First-principles data

ordered Cd0.4Zn0.6S0.2Se0.8 (R3m, no. 160), under biaxial strain of -4.5% in the (11-20) plane by DFT-PBEsol => atomic volume 23 Å3/atom
TaPt5 (C2/m), +1.5% biaxial strain in the (001) plane by DFT-HSE06 => atomic volume 16 Å3/atom
Zn2CsBO3Cl2 (R32, no. 155), under biaxial strain of -0.5% in the (0001) plane by DFT-HSE06 => atomic volume 23 Å3/atom
Fe2RuOsP8 (C2/m, no. 12) by DFT-HSE06 => atomic volume 13 Å3/atom
Al4NiPt2Rh (Cmmm, no. 65) by PET-OMat-S (machine-learned potential) => atomic volume 14 Å3/atom
AlAgSiTe3Se (P1, no. 1) by DFT-r2SCAN => atomic volume 30 Å3/atom
Pb2FeKO6 (R3, no. 146) by optPBE-vdW (remark: not the ground state) => atomic volume 15 Å3/atom
barium germanate (BaGeO3) (R-3, no. 148), under biaxial strain of +1% in the (11-20) plane by PET-MAD-S 1.6 (machine-learned potential) => atomic volume 14 Å3/atom
Pd7Te (Fm-3m) by GFN1-xTB (tight binding) => atomic volume 16 Å3/atom
Cd2ZnC3N6 (C2/m, no. 12), under an applied pressure of 16 GPa by rev-vdW-DF2 => atomic volume 11 Å3/atom
LuYO2H2 (P-4m2, no. 115) by MACE-MPA-0 (machine-learned potential) => atomic volume 12 Å3/atom
CdCaSrAsSb (Cmc2_1, no. 36) by DFT-PBEsol => atomic volume 28 Å3/atom
W4MoC4 (I4/m) by r2SCAN+rVV10 => atomic volume 11 Å3/atom
Ba4H4AtCl3 (I4mm) by DFT-r2SCAN => atomic volume 26 Å3/atom
ordered ZnS0.2Se0.6Te0.2 (R3m, no. 160) by SevenNet-l3i5 (machine-learned potential) => atomic volume 24 Å3/atom
ditungsten boride (W2B) (I4/mcm, no. 140), under biaxial strain of -0.75% in the (110) plane by DFT-PBEsol => atomic volume 12 Å3/atom; vs experiment: unstrained W2B (I4/mcm): volume 12.26 Å³/atom (diffraction)
RhAl2 (C2/m, no. 12) by PET-OMat-S (machine-learned potential) => atomic volume 15 Å3/atom
Sn2LiI5 (C2, no. 5), uniaxially strained by +1% along [100] by PET-OMAD-S+D3(BJ) (machine-learned potential) => atomic volume 35 Å3/atom
SrAg2GaSn (Imm2) by DFT-r2SCAN => atomic volume 24 Å3/atom
ThK2IBr5 (Cm, no. 8) by PET-OMat-S+D3(BJ) (machine-learned potential) => atomic volume 41 Å3/atom
TlSr (Pm-3m, no. 221) by DFT-PBEsol => atomic volume 33 Å3/atom; vs experiment: volume 32.92 Å³/atom (diffraction)
LaRu2Si2N (I4/mmm) by r2SCAN-L => atomic volume 16 Å3/atom
TaYC2 (R-3m, no. 166) by HSE12 => atomic volume 13 Å3/atom
boron monoselenide (BSe) (Fmm2, no. 42) by PBEsol+D3(BJ) => atomic volume 16 Å3/atom